Calculated properties

Crystal & Symmetry & Case & Functional & Volume [Å³ per atom] & experiment \\
\hline
Pt & - & at 8 GPa & GFN1-xTB (tight binding) & 16.7 & Pt (Fm-3m) at ambient pressure: volume 15.08 Å³/atom (diffraction) \\
Li$_2$H$_2$OTe & Pm, monoclinic & - & LDA & 12.4 & - \\